Calculated properties

r2SCAN meta-GGA predicts that Sc4TaP5 (No. 71) has a lattice constant a of 3.707 Å, a lattice constant b of 5.226 Å, a lattice constant c of 18.61 Å, a density of 4.750 g/cm³ and a mean distance to the nearest neighbour of 2.600 Å.
HSE06+D3 gives InSiS3 (P-31m) (+3% uniaxial strain along [1-100], other dimensions held) a calculated band gap of 2.13 eV.
DFT (PBEsol) gives tetragonal perovskite strontium stannate (-1.2% uniaxial strain along [110]) a calculated band gap of 1.90 eV. As measured, unstrained SrSnO3 (perovskite, Pnma) has an optical gap of 4.06 eV.
DFT (PBEsol) gives CrCoCuCd (No. 129) a net moment of 0.61 μB per atom.
DFT-LDA gives Sc3Ni2Cd (No. 123) a volume of 16.6 Å³ per atom.
MGGAC predicts that Ni2CuIn2 (No. 164) (+3% biaxial strain in the (0001) plane, other dimensions held) has a density of states within about 0.2 eV of the Fermi level of 0.569 states/eV per atom.
DFT (PBEsol) predicts that Ba2MgN6C6O6 (R-3) has a volume of 11.2 Å³ per atom. As measured, it has a volume of 11.37 Å³/atom (153 K, diffraction).
DFT (PBEsol) predicts that Sn3SeTe2 (No. 139) has a calculated band gap of 0.00 eV.
r2SCAN meta-GGA predicts that ZnAu2Ga (No. 194) (at 5 GPa) has a density of states within about 0.2 eV of the Fermi level of 0.177 states/eV per atom.
DFT (PBEsol) predicts that YZnPb (P63/mmc) (-1.5% biaxial strain in the (11-20) plane) has a density of states within about 0.4 eV of the Fermi level of 0.203 states/eV per atom, an energy relative to the unstrained cell of 4.078 meV/atom and a mean in-plane stress, positive in tension of -1.915 GPa.
HSEsol predicts that RbAlSbH (No. 186) has a calculated smallest direct gap of 2.508 eV and a hole mass (harmonic mean over directions) of 0.274 m_e.
DFT (PBEsol) gives changchengite (IrBiS) a volume of 19.2 Å³ per atom.